formula; space group; experiment; functional; result
Ba2CaIn2P4; C2/m; -; hybrid DFT (HSE06); "optical permittivity ε_opt 8.69; refractive index n 2.95; optical birefringence 0.169; reflectance in the transparent region below the gap 0.243; αel 41.4 Å³ per formula unit"
Nb3Cl8; P-3m1, no. 164; -; r2SCAN+rVV10 and HSE06; "optical permittivity ε_opt 5.82; ε0 − ε∞ 1.99; refractive index n 2.41; optical birefringence 0.769; reflectance in the transparent region below the gap 0.171; αel 35.5 Å³ per formula unit"
ZnGeSe2; P3m1, no. 156; -; hybrid DFT (HSE06); "optical permittivity ε_opt 9.91; refractive index n 3.15; optical birefringence 0.236; reflectance in the transparent region below the gap 0.268; αel 16.5 Å³ per formula unit"
Pd3As2S8; P-3m1, no. 164; -; r2SCAN and r2SCAN+rVV10; "optical permittivity ε_opt 7.18; ε0 − ε∞ 1.08; refractive index n 2.68; optical birefringence 0.151; reflectance in the transparent region below the gap 0.208; αel 49.3 Å³ per formula unit"
ZnWN2; P63/mmc, no. 194; -; DFT (r2SCAN); "optical permittivity ε_opt 11.9; ε0 − ε∞ 17.9; refractive index n 3.46; optical birefringence 0.741; reflectance in the transparent region below the gap 0.304; αel 7.37 Å³ per formula unit"
anti-Ruddlesden-Popper Sr4Sb2O; I4/mmm; -; r2SCAN and r2SCAN+rVV10; "optical permittivity ε_opt 7.20; refractive index n 2.68; optical birefringence 0.099; reflectance in the transparent region below the gap 0.209; αel 34.0 Å³ per formula unit; highest polar longitudinal optical phonon frequency 348 1/cm"
Ca3Ag2F8; P2/m, no. 10; -; DFT (r2SCAN); "optical permittivity ε_opt 2.15; ε0 − ε∞ 3.53; refractive index n 1.47; optical birefringence 0.033; reflectance in the transparent region below the gap 0.036; αel 15.6 Å³ per formula unit"
Tm2O2S; P-3m1; -; DFT (r2SCAN); "optical permittivity ε_opt 4.72; ε0 − ε∞ 8.12; refractive index n 2.17; optical birefringence 0.013; reflectance in the transparent region below the gap 0.137; αel 10.2 Å³ per formula unit"
K2PtF6; P-3m1, no. 164; refractive index = 1.528 (powder, at 589 nm, in the basal plane, grain immersion in white light); DFT (r2SCAN); "optical permittivity ε_opt 2.36; ε0 − ε∞ 3.62; refractive index n 1.53; optical birefringence 0.042; reflectance in the transparent region below the gap 0.045; αel 9.80 Å³ per formula unit"
Mg(HSeO3)2; P21/c, no. 14; -; hybrid DFT (HSE06); "optical permittivity ε_opt 2.83; refractive index n 1.68; optical birefringence 0.075; reflectance in the transparent region below the gap 0.065; αel 12.0 Å³ per formula unit"
C12H22CaO14; C2, no. 5; -; r2SCAN and r2SCAN+rVV10; "optical permittivity ε_opt 2.51; ε0 − ε∞ 1.35; refractive index n 1.59; optical birefringence 0.078; reflectance in the transparent region below the gap 0.051; αel 31.6 Å³ per formula unit"
Nb2O2(Se2O5)(SeO3)2; Pc, no. 7; -; hybrid DFT (HSE06); "optical permittivity ε_opt 3.92; refractive index n 1.98; optical birefringence 0.113; reflectance in the transparent region below the gap 0.108; αel 32.5 Å³ per formula unit"